{"formula": "Ti₂NbAl₅", "sg": "Pmm2", "case": "neutral Nb_{Al} defect (site 2 of 5), 32-atom cell", "xc": "DFT (PBEsol)", "mean outward shift of the defect site's first shell of neighbours [Å]": -0.006, "largest shift of a host atom [Å]": 0.059}
{"formula": "thortveitite-type In₂Ge₂O₇", "case": "(110) surface plane, 15.7 Å film", "xc": "PBE0@PBE", "theoretical band gap [eV]": 4.12, "experiment": "bulk In2Ge2O7 (C2/m): band gap 4.43 eV"}
{"formula": "Hf₈Al₃Ga", "sg": "P422", "xc": "SevenNet-l3i5 (machine-learned potential)", "formation energy [eV/atom]": -0.32}
{"formula": "Ga6PAs5", "sg": "Cm", "case": "(010) surface, 18.2 Å film", "xc": "PBE+D3(BJ)", "remark": "doubtful: it includes the strain energy of another functional's geometry", "surface energy [J/m2]": 0.83}
{"formula": "WS₂", "sg": "P6₃/mmc", "case": "two-dimensional (2D) nanosheet, 2 layers", "xc": "PBE+D3(BJ)", "ionization energy [eV]": 5.27, "experiment": "WS2 (R3m): ionisation energy 5.74 eV (film, 1 layer)"}
{"formula": "SnGe", "sg": "Imm2", "xc": "DFT-LDA", "density of states within about 0.4 eV of the Fermi level [states/eV per atom]": 0.091}
{"formula": "Ge₃SSeTe", "sg": "Cm", "case": "(010) surface plane, 8.0 Å film", "xc": "r2SCAN meta-GGA", "remark": "doubtful: it includes the strain energy of another functional's geometry", "surface energy [J/m2]": 0.21}
{"formula": "rutile HfO₂", "case": "(001) surface plane, 8.0 Å film", "xc": "HSE06@PBE", "ionization energy [eV]": 6.45}
{"formula": "BiSbTe₃", "sg": "C2/m", "case": "two-dimensional (2D) nanosheet, 2 layers", "xc": "PBE+D3(BJ)", "cleavage energy [J/m2]": 0.47}
{"formula": "MnP-type NiSi", "sg": "Pnma", "case": "(001) surface, 5.6 Å film", "xc": "vdW-DF-C09", "density of states within about 0.2 eV of the Fermi level [states/eV per atom]": 0.608}
{"formula": "Y₃AlO₆", "sg": "Cmc2₁", "xc": "r2SCAN meta-GGA", "volume [Å³/atom]": 13.0}
{"formula": "Y2Sc2InN5", "sg": "I4/mmm", "case": "(110) surface, 9.5 Å film", "xc": "DFT (PBE)", "mean distance to the nearest neighbour [Å]": 2.260, "distance between the film's outermost nuclei [Å]": 7.210, "shortest distance between two atoms [Å]": 2.146}